When the neutral V_S defect in zinc aluminum sulfide in Fd-3m, no. 227 (S-rich chemical potentials) is calculated with r2SCAN, the defect formation energy is 4.02 eV.
When the (310) surface of Ta2Ni7 in C2/m (no spin) is calculated with r2SCAN, the surface energy is 2.47 J/m².
We ran r2SCAN on AuSbTe in C2/c, no. 15 and found that its density is 8.69 g/cm³, its energy above competing phases is -41 meV/atom and its cohesive energy is 2.88 eV/atom.
We ran r2SCAN on a (20-1)-oriented surface of Rh2CrTe4 in C2/m, no. 12 and found that its surface energy is 0.34 J/m².
We ran r2SCAN on AgPdTh4 in I422, no. 97 and found that its energy of formation is -0.28 eV per atom.
We ran DD-RSH-CAM with spin-orbit coupling on Zn2Sn2SbP3 in C2 and found that its theoretical band gap is 0.95 eV.
When AgI in F-43m is calculated with the study of doping limits (r2SCAN, against HSE06's band edges), the n-type doping limit below the conduction-band bottom is 1.21 eV, the p-type doping limit above the valence-band top is -0.24 eV and the lower doping limit is -0.24 eV.
We ran r2SCAN+U on MoVScO7 in P-1, no. 2 and found that its energy of formation is -2.60 eV per atom.
In experiments on La2Zr2O7 (Fd-3m), the volume is 14.35 Å³/atom (diffraction). When lanthanum zirconium oxide in Fd-3m, no. 227 is calculated with HSE06, the volume is 14.2 Å³ per atom.
When Er2Mo2C3 in C2/m is calculated with r2SCAN+rVV10 (remark: 4f moments left out), the net moment is 0.00 μB per atom.
We ran HSE06 with spin-orbit coupling on Bi7InGe6O24 in R3 and found that its theoretical band gap is 3.97 eV.
We ran the study of adsorption in HSE06+D4 (starting from r2SCAN's structures) on a (130)-oriented surface of NiW3B3 in Cmcm, no. 63 and found that its adsorption energy of H by HSE06+D4 is -1.09 eV.
When antiperovskite Ca3PbO in Pm-3m is calculated with r2SCAN (remark: without spin-orbit coupling), the theoretical band gap is 0.19 eV.
In the lab, TlGaTe2 (I4/mcm) shows a volume of 30.48 Å³/atom (diffraction). We ran r2SCAN on thallium gallium ditelluride in I4/mcm, no. 140 (without spin polarization) and found that its volume is 31.1 Å³ per atom.
When a (110)-oriented surface of HfLa3O in Pm-3m, no. 221 is calculated with r2SCAN+rVV10 (remark: perhaps lowered by a distortion), the surface energy is 1.25 J/m².
When Ba5As3O12F in P63/m, no. 176 is calculated with HSE06, the theoretical least direct gap is 6.27 eV.
We ran r2SCAN on AlTiSi in Cmcm, no. 63 and found that its bulk modulus is 128 GPa.
We ran r2SCAN on Ag3SrAs2 in R-3m, no. 166 and found that its energy of formation is -0.37 eV per atom.
When Sr2NbMoO6 in C2/m is calculated with r2SCAN+rVV10, the density is 5.94 g/cm³, the energy above competing phases is 1 meV/atom and the cohesive energy is 6.35 eV/atom.
When MnGeBr4 in C2/m is calculated with r2SCAN+rVV10 (remark: the magnetic order is undecided), the net moment is 0.83 μB per atom.
When PdTh in Pnma, no. 62 is calculated with r2SCAN, the density is 11.51 g/cm³, the energy above competing phases is -35 meV/atom, the cohesive energy is 5.79 eV/atom and the states at Fermi level is 0.83 per eV per atom.
When FeCd31O16Te16 in C2, no. 5 is calculated with r2SCAN, the density is 6.42 g/cm³, the energy above competing phases is 138 meV/atom and the cohesive energy is 2.65 eV/atom.
We ran r2SCAN on Be9Nb2Ta in R-3m, no. 166 and found that its net moment is 0.00 μB per atom.
When Mg2Sc3 in Cmcm, no. 63 is calculated with r2SCAN+rVV10, the density is 2.60 g/cm³, the cohesive energy is 3.28 eV/atom and the states at Fermi level is 1.028 per eV per atom.
When InCo2Y in Pmma, no. 51 is calculated with r2SCAN (remark: the magnetic order is undecided), the net moment is 0.00 μB per atom.
We ran r2SCAN on CdAg2Th in Fm-3m, no. 225 and found that its energy of formation is -0.15 eV per atom.
We ran a search for hops corrected in HSE06 (with a learned potential, which alone relaxed some or all structures) on 2H-BaNiO3 in P63/mmc (ion: Cu, by: interstitial, directions: 1) and found that its migration barrier for interstitial Cu along the easiest path, by HSE06 is 0.957 eV.
When an isolated Cr impurity in vanadium hemicarbide in P-3m1, no. 164 is calculated with r2SCAN, the heat of solution of Cr on V's site is 0.67 eV, the heat of solution of Cr on V's site at saturation is 0.67 eV, the change of volume by one atom of Cr on V's site is -1.2 Å³ and the binding energy of Cr on V's site with a vacancy is 0.29 eV.
When CaNiPd3O8 in R-3m is calculated with r2SCAN, the energy of formation is -1.07 eV per atom.
We ran LDA on ZrHf3N in Cm, no. 8 and found that its bulk modulus is 143 GPa.
When ferroelectric lithium metaniobate is calculated with DD-r2SCANH with spin-orbit coupling, the excess of the least direct gap over the band gap by DD-r2SCANH is 0.09 eV.
When MnNiCu2O4 in P2/m, no. 10 is calculated with r2SCAN+U, the net moment is 0.00 μB per atom.